First-principles data

Hf6CN5 in No. 164, +0.5% uniaxial strain along [1-100] / r²SCAN / volume: 11.7 Å³ per atom
antifluorite dipotassium monoxide in No. 225, -1.6% uniaxial strain along [111] / LDA / energy relative to the unstrained cell: 0.474 meV/atom / uniaxial stress, positive in tension: -0.480 GPa
perovskite potassium zinc trifluoride / r²SCAN / density: 4.047 g/cm³ / mean distance to the nearest neighbour: 2.191 Å / lattice constant a: 4.046 Å / mean distance from the Zn site to its 6 nearest neighbours: 2.023 Å [experiment: density 4.024 g/cm³ (cubic perovskite, 295 K, X-ray density), a = 4.055 Å (cubic perovskite, X-ray diffraction)]
VMoN2 in No. 187 / GGA-PBE / density of states within about 0.2 eV of the Fermi level: 0.479 states/eV per atom / mean Fermi velocity: 4.206 10⁵ m/s
YScN2 in No. 12, -0.8% uniaxial strain along [100] / PW91 (remark: doubtful: so small a gap may close between the k-points) / computed band gap: 0.08 eV
Cu3PO4F3 in No. 146, on the lattice of Sn3PO4F3 / GGA-PBE / density of states within about 0.4 eV of the Fermi level: 0.515 states/eV per atom
delafossite InCuO2 in R-3m / GGA-PBE / volume: 14.3 Å³ per atom [experiment: volume 13.60 Å³/atom (diffraction)]
RhPtPb4 in No. 67, +1% uniaxial strain along [100] / GGA-PBE / longest distance from Pt to its first shell of neighbours: 3.049 Å / mean transverse strain: -0.343 %
spinel cadmium thiochromite in No. 227, +2.25% biaxial strain in the (001) plane / RPBE / net moment: 0.86 μB per atom [experiment: unstrained CdCr2S4 (spinel, Fd-3m): saturation moment per atom 0.86 μB]
AgCuO in No. 67 / LDA / energy of formation: -0.39 eV per atom
tantalum(IV) selenide (TaSe2), 2D form, on the lattice of TaS2 / PET-OMat-S (machine-learned potential) / lowest optical phonon at the zone centre (negative if imaginary): 141.6 cm⁻¹
ordered AlSb0.25As0.75 in No. 38 / LDA / hole mass (harmonic mean over directions): 0.223 m_e
ordered NbS0.75Se1.25 in No. 156 / GFN1-xTB (tight binding) / lowest optical phonon at the zone centre (negative if imaginary): -29.94 cm⁻¹
Fe2PtPdNi4 in No. 47 / r²SCAN / net moment: 1.27 μB per atom
MoGeSi in No. 107, +2.4% biaxial strain in the (110) plane / GGA-PBE / density of states within about 0.2 eV of the Fermi level: 0.165 states/eV per atom / mean Fermi velocity: 4.106 10⁵ m/s
MoSiC2 in P3m1, at 4 GPa / GGA-PBEsol / density of states within about 0.2 eV of the Fermi level: 0.416 states/eV per atom
WTeMo2O12 in No. 75, -2.25% biaxial strain in the (100) plane / r²SCAN (remark: doubtful) / mean electron mass: 0.26 electron masses
HfZrSnO6 in P3m1 / GGA-PBE / hole mass (harmonic mean over directions): 0.986 m_e
Heusler TiRu2Al / GGA-PBE / energy of formation: -0.74 eV per atom
ordered GaP0.25As0.75 in No. 7 / GGA-PBEsol / density: 5.047 g/cm³ / mean distance to the nearest neighbour: 2.401 Å / lattice constant a: 6.857 Å / lattice constant b: 7.933 Å / lattice constant c: 6.856 Å / β of the conventional cell: 109.4 °
Ta3Nb in Fm-3m / SevenNet-l3i5 (machine-learned potential) / longitudinal speed of sound in a polycrystal: 3.845 km/s / transverse speed of sound in a polycrystal: 1.073 km/s / elastic Debye temperature: 138.2 K [experiment: Nb0.25Ta0.75 (alloy, Im-3m): Debye temperature 260 K]
hcp metallic silver / r²SCAN (remark: doubtful: it includes the strain energy of another functional's geometry) / energy relative to the fcc structure: -1.71 meV/atom
SnMoS4, sheet / GGA-PBE / work function: 5.69 eV
PbSnO2S in P4/mmm, at 3 GPa / GGA-PBEsol / lattice constant a: 4.048 Å / lattice constant c: 4.985 Å / density: 7.927 g/cm³ / mean distance to the nearest neighbour: 2.285 Å